Q: What does SCAN+rVV10 give for monoclinic SbS2 [C2/m]?
A: The volume is 23.2 Å³/atom.

Task: estimate the HSE12s result for tetragonal Au2CdSnTe4 [I-42m].
Answer: computed band gap 0.00 eV

Q: What does DFT-r2SCAN give for alpha-PbO2 [Pbcn] (shear strain of +1.2% between the [001] and [100] directions)?
A: The energy relative to the unstrained cell is 0.334 meV/atom and the shear stress is 0.651 GPa.

Q: What does r2SCAN+rVV10 give for hexagonal BN [P-6m2] (uniaxial [1-100] strain of -4.5%)?
A: The volume is 8.5 Å³/atom.
In the lab, unstrained BN (F-43m) shows a volume of 5.91 Å³/atom (diffraction).

Task: estimate the optB86b-vdW result for rhombohedral PtCuAl4 [R-3m].
Answer: volume 16.7 Å³/atom

Task: estimate the GW (G0W0 from r2SCAN) result for rhombohedral MgZn3S2Se2 [R3m] (uniaxial ε_[0001] = +1%, ε⊥ = 0).
Answer: computed smallest direct gap 2.863 eV

Q: What does DFT-r2SCAN give for cubic Ba2ZrNbO6 [Fm-3m] (remark: doubtful: two programs disagree under PBEsol)?
A: The lowest optical phonon at the zone centre (negative if imaginary) is 110.2 cm⁻¹.

Q: What does DFT-PBEsol give for tetragonal KRbMg2P2 [P4mm]?
A: The computed band gap is 1.61 eV.

Q: What does DFT-HSE06 give for SrAgAsO4 [Cmcm] (on the lattice of CaAgAsO4)?
A: The mean distance to the nearest neighbour is 1.861 Å and the mean distance from the Sr site to its 6 nearest neighbours is 2.415 Å.

Task: estimate the rev-vdW-DF2 result for rhombohedral Bi2S2Se [R3m].
Answer: hole mass (harmonic mean over directions) 0.343 m_e, shear modulus (Hill average) 22.11 GPa, Young's modulus (Hill average) 54.89 GPa, elastic constant C11 89.41 GPa and elastic constant C12 24.96 GPa

Q: What does PET-OMat-S (machine-learned potential) give for tetragonal W2P [I4/mcm]?
A: The formation energy is -0.03 eV/atom.

Task: estimate the vdW-DF3-opt1 result for HfSeH2 [R-3m].
Answer: lowest optical phonon at the zone centre (negative if imaginary) 45.52 cm⁻¹

Task: estimate the PET-MAD-S 1.6 (machine-learned potential) result for tetragonal BaMg6Al2 [P4/mmm].
Answer: shear modulus (Hill average) 21.89 GPa, Young's modulus (Hill average) 54.78 GPa, elastic constant C11 74.68 GPa, elastic constant C12 6.79 GPa, elastic constant C13 31.22 GPa and elastic constant C33 43.91 GPa

Task: estimate the DFT-HSE06 result for CoGaGe [F-43m] (remark: without LO-TO splitting).
Answer: highest zone-center phonon 232 cm-1

Task: estimate the AM05 result for tetragonal ScTiCu4GeAl [P4/mmm].
Answer: formation energy -0.32 eV/atom

Task: estimate the DFT-r2SCAN result for VTaP2 [Pmc21].
Answer: volume 14.8 Å³/atom

Task: estimate the DFT-PBEsol result for monoclinic K2MgZnSTe2 [Cm].
Answer: static dielectric constant 10.0

Q: What does PBEsol+DMFT give for trigonal Nb2W [P-3m1]?
A: The largest lasting moment of a d shell in the paramagnet is 0.093 μB, the largest instantaneous moment of a d shell is 1.722 μB and the mass enhancement of the quasiparticles is 1.075.

Task: estimate the DFT-HSE06 result for tetragonal TiPtAl2 [P4/mmm].
Answer: density of states within about 0.2 eV of the Fermi level 0.283 states/eV per atom and mean Fermi velocity 5.000 10⁵ m/s

Task: estimate the DFT-PBEsol result for hexagonal CaAuAs [P-6m2] (uniaxial [1-100] strain of +4.5%).
Answer: density of states within about 0.2 eV of the Fermi level 0.285 states/eV per atom, mean Fermi velocity 4.619 10⁵ m/s, energy relative to the unstrained cell 11.75 meV/atom and uniaxial stress, positive in tension 3.662 GPa

Task: estimate the TM result for Y2Cu2Ga [Cmmm].
Answer: density of states within about 0.2 eV of the Fermi level 0.693 states/eV per atom

Q: What does SevenNet-l3i5 (machine-learned potential) give for tetragonal Ba2MoO4 [I4/mmm]?
A: The volume is 16.6 Å³/atom.

Task: estimate the HISS result for MnWO4 [P-1] (remark: not the ground state).
Answer: computed band gap 3.93 eV

Task: estimate the SevenNet-l3i5 (machine-learned potential) result for tetragonal CaSnSe2 [P4/mmm].
Answer: elastic constant C44 15.22 GPa, Poisson's ratio (Hill average) 0.282, longitudinal speed of sound in a polycrystal 3.920 km/s, transverse speed of sound in a polycrystal 2.159 km/s and elastic Debye temperature 238.0 K

Task: estimate the MACE-MPA-0 (machine-learned potential) result for BeCd2Zn5S8 [R3m].
Answer: volume 20.9 Å³/atom

Q: What does PET-OMAD-S (machine-learned potential) give for K3AlP2 [Ibam]?
A: The lowest optical phonon at the zone centre (negative if imaginary) is 65.64 cm⁻¹.

Q: What does DFT-PBEsol give for MgZn2Ga3 [Cmmm]?
A: The lattice constant a is 4.093 Å, the lattice constant b is 12.12 Å, the lattice constant c is 3.996 Å, the density is 6.102 g/cm³ and the mean distance to the nearest neighbour is 2.795 Å.

Q: What does DFT-HSE06 give for HfSb2 [I4/mcm]?
A: The density of states within about 0.2 eV of the Fermi level is 0.154 states/eV per atom, the shear modulus (Hill average) is 52.70 GPa, the Young's modulus (Hill average) is 134.3 GPa, the elastic constant C11 is 198.2 GPa, the elastic constant C12 is 55.21 GPa and the elastic constant C13 is 63.52 GPa.

Q: What does DFT-PBEsol give for TaPd3Si2 [P4/mmm]?
A: The volume is 14.4 Å³/atom.

Task: estimate the revTPSS result for MoRuIrO6 [P3m1] (+1% biaxial strain in the (0001) plane, other dimensions held).
Answer: magnetic moment 0.21 μB/atom

Task: estimate the PET-MAD-S 1.6 (machine-learned potential) result for tetragonal Cs2ThBr5I [I4mm] (uniaxial ε_[100] = +1.6%, ε⊥ = 0) (remark: without LO-TO splitting).
Answer: highest zone-center phonon 179 cm-1

Q: What does DFT-r2SCAN give for SrZnInCdGa [C2]?
A: The density of states within about 0.4 eV of the Fermi level is 0.398 states/eV per atom, the highest zone-centre vibration of the computed cell is 190.8 cm⁻¹ and the energy of mixing from SrZnInGa2 and SrZnInCd2 in the Imm2 structure is 36.34 meV/atom.